First-principles data

[PBEsol] rhombohedral NbTiC (R3m): density = 6.341 g/cm³, mean distance to the nearest neighbour = 2.120 Å, lattice constant a = 3.093 Å, lattice constant c = 14.48 Å, mean distance from the Nb site to its 3 nearest neighbours = 2.164 Å
[r²SCAN] InAgCs2Cl6 double perovskite (Fm-3m): density = 4.009 g/cm³, mean distance to the nearest neighbour = 2.792 Å, lattice constant a = 10.51 Å, mean distance from the Cl site to its 2 nearest neighbours = 2.628 Å; vs experiment: a = 10.481 Å (cubic double perovskite (elpasolite), powder XRD)
[PBEsol] beta-SnTe, (110) plane strained biaxially by +1%: density = 6.534 g/cm³, mean distance to the nearest neighbour = 3.143 Å, shortest distance from Sn to its first shell of neighbours = 3.143 Å, longest distance from Sn to its first shell of neighbours = 3.169 Å, strain normal to the (110) plane = -0.687 %; vs experiment: unstrained SnTe (cubic, Fm-3m): density = 6.45 g/cm³
[PBE] hexagonal SnAl (P-6m2): density = 4.763 g/cm³, mean distance to the nearest neighbour = 2.944 Å, lattice constant a = 4.276 Å, lattice constant c = 3.208 Å, shortest distance from Sn to another atom = 2.944 Å
[PBEsol] CeAuSn (P63mc): density = 10.54 g/cm³, mean distance to the nearest neighbour = 2.892 Å, lattice constant a = 4.734 Å, lattice constant c = 7.402 Å, mean distance from the Au site to its 7 nearest neighbours = 2.951 Å; vs experiment: a = 4.727, c = 7.716 Å (diffraction)
[PBE] tetragonal GaAgO2 (I-42d): density = 6.163 g/cm³, mean distance to the nearest neighbour = 2.006 Å, lattice constant a = 5.149 Å, lattice constant c = 8.521 Å, mean distance from the O site to its 4 nearest neighbours = 2.138 Å
[PBE] BN (F-43m): density = 3.471 g/cm³, mean distance to the nearest neighbour = 1.568 Å, lattice constant a = 3.621 Å, mean distance from the B site to its 4 nearest neighbours = 1.568 Å; vs experiment: density = 3.48 g/cm³ (cubic, theoretical full density), a = 3.62 Å (cubic)
[PBEsol] orthorhombic MnCaSbBr (Pmm2) (remark: not the ground state): density = 4.492 g/cm³, mean distance to the nearest neighbour = 2.748 Å, lattice constant a = 4.417 Å, lattice constant b = 5.469 Å, lattice constant c = 4.540 Å, mean distance from the Sb site to its 6 nearest neighbours = 3.036 Å